In the lab, TiS2 (P-3m1) shows a volume of 19.14 Å³/atom (diffraction). Within PBE+D3(BJ), TiS2 in P-3m1 is found to have a cell volume per atom of 17.9 Å³/atom. Within PBEsol+U, SnZnCSe in I212121 (uniaxial strain ε = +0.75% along [010]) is found to have a cell volume per atom of 18.8 Å³/atom. Cr2ThSi2 in I4/mmm (+1% biaxial strain parallel to (001)) was studied in GGA-PBEsol, where its cell volume per atom equals 17.0 Å³/atom. Within GGA-PBE, Ta3ZrSi8 in Amm2 is found to have a cell volume per atom of 15.5 Å³/atom. Within GGA-PBE, Cd3SeTe2 in C222 (-3% biaxial strain parallel to (100)) is found to have a cell volume per atom of 29.2 Å³/atom. Within r²SCAN, AlGa5As6 in Cm (+0.5% biaxial strain parallel to (001)) is found to have a cell volume per atom of 22.9 Å³/atom. In the lab, Al2HgS4 (I-4) shows a volume of 22.07 Å³/atom (diffraction). Al2HgS4 in P-42m was studied in PET-OMAD-S+D3(BJ) (machine-learned potential), where its cell volume per atom equals 21.1 Å³/atom. Within PET-MAD-S 1.6 (machine-learned potential), Ge6Si5C in P3m1 is found to have a cell volume per atom of 19.7 Å³/atom. Cd3SSeTe in Cm (Cm atomic arrangement with 57% mixed pairs) was studied in PET-OMat-S (machine-learned potential), where its cell volume per atom equals 30.6 Å³/atom. Hf2ScKO6 in I-42m was studied in GGA-PBEsol, where its cell volume per atom equals 12.6 Å³/atom. Cu2AgAl in P-3m1 was studied in GGA-PBEsol, where its cell volume per atom equals 13.7 Å³/atom. HfZrO4 (HZO) in Pc (+1.5% biaxial strain parallel to (100)) was studied in GGA-PBE, where its cell volume per atom equals 12.1 Å³/atom. Within optB86b-vdW, ZnCd2Te3 in Imm2 is found to have a cell volume per atom of 32.9 Å³/atom. HgPb2S3 in P3m1 was studied in MACE-MPA-0 (machine-learned potential), where its cell volume per atom equals 33.0 Å³/atom. Within PET-OMat-S (machine-learned potential), FeMnP2 in Pmn21 is found to have a cell volume per atom of 11.5 Å³/atom. Ti2ScYO7 in C2 (uniaxial strain ε = -2% along [100]) was studied in GGA-PBEsol, where its cell volume per atom equals 13.7 Å³/atom. Measurements on unstrained CuWO4 (P-1) find a volume of 11.10 Å³/atom (diffraction). CuWO4 (copper tungstate) in P-1 (-1.5% biaxial strain parallel to (010)) was studied in GGA-PBE, where its cell volume per atom equals 11.6 Å³/atom. Within r²SCAN, Zn2Hg3Mg3Se8 in Cmm2 is found to have a cell volume per atom of 26.5 Å³/atom. Measurements on Sb2S3 (Pnma) find a volume of 24.36 Å³/atom (diffraction). Sb2S3 (antimony sulfide) in Pnma was studied in SevenNet-l3i5+D3(BJ) (machine-learned potential), where its cell volume per atom equals 23.4 Å³/atom. In the lab, Sr2NI (R-3m) shows a volume of 26.83 Å³/atom (diffraction). Sr2NI (strontium nitride iodide) in R-3m was studied in SevenNet-0 (machine-learned potential), where its cell volume per atom equals 27.6 Å³/atom. Within GGA-PBE, VHfO4 in Cmmm is found to have a cell volume per atom of 11.4 Å³/atom. Within PBE+U, V4BiAgO12 in P-1 is found to have a cell volume per atom of 15.4 Å³/atom. Experimentally, Ga2LiRu (Fm-3m) has a volume of 14.03 Å³/atom (diffraction). Ga2LiRu in Fm-3m was studied in GGA-PBEsol, where its cell volume per atom equals 13.4 Å³/atom. HfZr2GeO8 in P-4m2 was studied in PET-OMat-S (machine-learned potential), where its cell volume per atom equals 11.3 Å³/atom.